DFT results

According to DFT-LDA, tetragonal CsNa₄CuO₂Se (space group P4/mmm) has an atomic volume of 22.2 Å^3/atom.

At the SevenNet-l3i5 (machine-learned potential) level, pyrite-type PdN2 (space group Pa-3) shows an atomic volume of 11.2 Å^3/atom.

At the DFT-LDA level, rhombohedral SbB₄P₃As₂ (space group R3m) (at 6 GPa) shows an atomic volume of 13.9 Å^3/atom.

According to HSE, monoclinic Zr₂GaO (space group Cm) has an atomic volume of 15.8 Å^3/atom.

According to r²SCAN, monoclinic MgGe₄Se₅ (space group C2/m) has an atomic volume of 22.1 Å^3/atom.

According to GGA-PBEsol, Ti2O3 (space group Immm) has an atomic volume of 10.3 Å^3/atom. When Ti2O3 (R-3c) is measured, the volume is 10.44 Å³/atom (diffraction).

At the HSE level, monoclinic ordered Sn₂.₅Ge₀.₅C₂ (space group Cm) shows an atomic volume of 17.9 Å^3/atom.

According to GGA-PBEsol, ZnTe (space group P6422) (-1.2% biaxial strain in the (11-20) plane) has an atomic volume of 24.8 Å^3/atom. Measurements on unstrained ZnTe (F-43m) find a volume of 28.22 Å³/atom (diffraction).